Compound	Symmetry	Case	Functional	Remark	Result	measured
W12Pt2AgAl	P2/m	-	MACE-MPA-0 (machine-learned potential)	-	incompressibility 298 GPa	-
TiTaPt₂Si₄	P2/m	-	PET-OMat-S (machine-learned potential)	-	formation energy per atom -0.53 eV/atom	-
ordered In₀.₅Ga₀.₅As	P3m1	-	GGA-PBEsol	-	atomic volume 25.4 Å³/atom	-
monoclinic Ga₂S₃	-	-	LDA	-	calculated lowest direct bandgap 1.678 eV	optical gap 3.44 eV (α, monoclinic)
B₄N₃Sb	Pmm2	-	PBE+D3(BJ)	-	ρ 3.176 g/cm^3; average nearest-neighbor distance 1.492 Å; unit cell dimension a 2.648 Å; b-axis lattice constant 6.497 Å	-
Cd3P2	Pn-3m	-	HSE06	-	calculated band-gap energy 0.00 eV	Cd3P2 (P42/nmc): band gap 0.5 eV (bulk)
LuIn2Bi2As	P-6m2	at 1.5 GPa	SCAN	-	atomic volume 34.3 Å³/atom	-
HfZrSe4	I-4m2	-	GGA-PBE	-	atomic volume 26.7 Å³/atom	-
MgZn₂O₃	Cmc2₁	-2% [010] uniaxial strain	rigid-ion Morse (force field)	-	E(ε) − E(0) 1.402 meV atom⁻¹; uniaxial stress (tension positive) -1.871 GPa	-
4H-SiC	P6₃mc	external pressure of 15 GPa	GFN1-xTB (tight binding)	-	atomic volume 10.6 Å³/atom	SiC (R3m) at ambient pressure: volume 10.36 Å³/atom (diffraction)
WS₂	-	free-standing 2D crystal, both in-plane lattice constants changed by -1%	GGA-PBE	-	E(ε) − E(0) 3.271 meV atom⁻¹; avg. in-plane σ2D (tension > 0) -1.823 N/m	-
ordered InP₀.₅As₀.₅	Pm	-	PBE+D3(BJ)	doubtful: it includes the strain energy of another functional's geometry	energy per atom referenced to the Pm-ordered phase with 44% unlike pairs -0.357 meV atom⁻¹	-
AsTaO₄	Cmmm	-	GLLB-SC	-	CBM effective mass 0.48 m₀	-
FePdNi2	R3m	-	EAM (force field)	-	incompressibility 147 GPa	-
wurtzite BP	P6₃mc	-	GFN1-xTB (tight binding)	-	incompressibility 163 GPa	BP (zinc blende, F-43m): bulk modulus 173 GPa (elastic measurements)
Ag₄GeSiSb₄	Amm2	-	PET-OMAD-S (machine-learned potential)	-	atomic volume 23.1 Å³/atom	-
Ga₃AlP₂As₂	Cm	-	GW (G0W0@PBE)	-	calculated lowest direct bandgap 2.132 eV	-
ordered CdS₀.₂₅Se₀.₇₅	Cm	-	GGA-PBEsol	-	hole effective mass (harmonic mean over directions) 0.193 m₀	-
HfZrO4	P21/m	-	GGA-PBE	doubtful: the differences between the cells may be largely numerical noise or rounding	hole effective mass (harmonic mean over directions) 1.617 m₀	-
InGaPAs	Pmm2	+1% biaxial strain in the (100) plane	PW91	-	lowest zone-center optical phonon frequency (negative if imaginary) 66.75 cm⁻¹	-
ordered In₀.₅Al₀.₅As	P4̄m2	lattice parameters set to InAlP₂ values	GGA-PBEsol	-	incompressibility 101 GPa	-
Sn₂Pb₃Si₃	P3m1	-	GGA-PBE	doubtful	density of electronic states g(E) within roughly 0.2 eV on either side of the Fermi level 0.329 states/eV per atom	-
Pb2TaSnO6	P4/mmm	-	LDA	-	density of electronic states g(E) within roughly 0.2 eV on either side of the Fermi level 0.289 states/eV per atom	-
TaVS₅	Pm	-	SCAN	-	density of electronic states g(E) within roughly 0.2 eV on either side of the Fermi level 0.407 states/eV per atom; maximum local spin moment 1.098 Bohr magnetons	-
Ti₄Co₇Ge₆	Im3̄m	external pressure of 2 GPa	GGA-PBE	doubtful	density of electronic states g(E) within roughly 0.4 eV on either side of the Fermi level 0.601 states/eV per atom	-
ZrN	P6₃/mmc	lattice parameters set to NbN values	GGA-PBEsol	-	lowest zone-center optical phonon frequency (negative if imaginary) 220.1 cm⁻¹	-
Cs₂Ni₃P₂I₂	Fmm2	external pressure of 2 GPa	PET-OMAD-S+D3(BJ) (machine-learned potential)	doubtful: it relaxed to a cell whose proportions differ from the given one's by over 8%	atomic volume 23.4 Å³/atom	-
GaAlAsSb	Pmm2	lattice parameters set to GaAlPSb values	HSE06	-	calculated band-gap energy 0.97 eV	-
W₃Mo₃Co₇	R3m	-	PET-OMat-S (machine-learned potential)	-	formation energy per atom -0.03 eV/atom	-
CoNi3Si8	P4/mmm	-	PET-OMat-S (machine-learned potential)	-	atomic volume 13.1 Å³/atom	-
CoAgGe₂	Pmn2₁	external pressure of 3 GPa	PW91	-	calculated band-gap energy 0.00 eV	-
Sc₂Ge₂Te₅	P3̄m1	external pressure of 4 GPa	rev-vdW-DF2	-	unit cell dimension a 4.061 Å; c lattice constant 16.53 Å; ρ 6.142 g/cm^3; average nearest-neighbor distance 2.861 Å; minimum first-shell distance around Sc 2.805 Å; distance from scandium to the furthest atom in its first coordination sphere 2.992 Å	-